Computed values

GeAs [C2/c] was studied in r²SCANh, where its calculated smallest direct band-gap energy E_g,dir equals 2.09 eV, its bandgap calculated with spin–orbit coupling (SOC) equals 1.78 eV, its volumetric mass density equals 4.63 g/cm^3 and its formation energy with respect to competing phases equals 26 meV atom⁻¹. Experimentally, GeAs (monoclinic layered, C2/m) has a band gap of 0.8 eV (single crystal, 77 K, scanning tunnelling spectroscopy). Experimentally, GeAs (tetragonal high-pressure phase (distorted NaCl), quenched, I4mm) has a density of 6.1 g/cm³ (X-ray density).

V16N17 [P-6m2] was studied in r2SCAN, where its cell volume per atom equals 8.5 Å3/atom.

Within r2SCAN, a V_O⁰ center in Ag₂ZnSiO₄ [Pc] (O-rich regime) is found to have a formation enthalpy of 3.71 eV.

Within vdW-DF3-opt2, BaMoS₄ [C2/m] is found to have an E_form of -1.07 eV per atom.

Within r2SCAN, Hg₃Zn₂Be₅Te₁₀ [I4̄2d] is found to have a cell volume per atom of 27.1 Å3/atom.

LiY₇Ir₁₆O₄₈ [P31m] was studied in r2SCAN, where its volumetric mass density equals 8.32 g/cm^3, its formation energy with respect to competing phases equals 77 meV atom⁻¹ and its cohesive energy (E_coh) equals 5.47 eV per atom.

Within r²SCAN+rVV10, MgIr₂S₄ [Fd3̄m] is found to have an incompressibility of 120 GPa.

Ni₄OsPt₁₀Zn (102) [P4/mmm] was studied in r2SCAN, where its surface energy equals 2.04 J/m².

Cs₂ZrTi₃O₉ [P6₃/m] was studied in r²SCANh, where its calculated smallest direct band-gap energy E_g,dir equals 5.39 eV, its volumetric mass density equals 4.02 g/cm^3 and its formation energy with respect to competing phases equals 4 meV atom⁻¹.

Within r2SCAN, the (111) surface of Ta6Ni16Ge7 [Fm-3m] (no spin) is found to have a surface energy of 2.12 J/m².

Li₆Rh₄Pd₄Pt₄Ge₃Si₃ [C2/m] was studied in r²SCAN+rVV10, where its volumetric mass density equals 10.57 g/cm^3, its formation energy with respect to competing phases equals 27 meV atom⁻¹, its cohesive energy (E_coh) equals 4.93 eV per atom and its DOS at E_F equals 0.22 per eV per atom.

Within r²SCAN+rVV10, MgHg₄SeS₄ [I4̄] is found to have a calculated smallest direct band-gap energy E_g,dir of 0.46 eV.